First-principles data

wurtzite InN [P63mc], on the r2SCAN structure by AFQMC → atomization energy per atom 3.84 eV atom⁻¹ [experiment: cohesive energy 3.99 eV per atom (wurtzite)]
rock-salt vanadium nitride by BLYP → second-order elastic constant C33 470 GPa, second-order elastic constant C44 122 GPa, second-order elastic constant C66 122 GPa [experiment: VN (Fm-3m): C44 133 GPa (film, line-focus acoustic microscopy)]
pentavanadium trisilicide (V₅Si₃) [I4/mcm, no. 140] by r2SCAN+D3 → formation enthalpy -0.66 eV atom⁻¹ [experiment: formation enthalpy -110.4 kcal/mol (298 K)]
PdSe [P42/mbc] by HSE06 → theoretical lowest direct bandgap 1.02 eV
orthorhombic cesium lead bromide by PBE0 → formation enthalpy -1.44 eV atom⁻¹
barium hexaboride (BaB₆) [Pm3̄m, no. 221] by PBE+D3 → cell volume per atom 10.9 Å^3/atom [experiment: volume 11.11 Å³/atom (diffraction)]
ytterbium titanate (Yb₂Ti₂O₇) [Fd3̄m, no. 227] by rVV10 → cell volume per atom 11.9 Å^3/atom [experiment: volume 11.48 Å³/atom (293 K, diffraction)]
L12 LuPt3 [Pm-3m] by PBE → formation enthalpy -1.02 eV atom⁻¹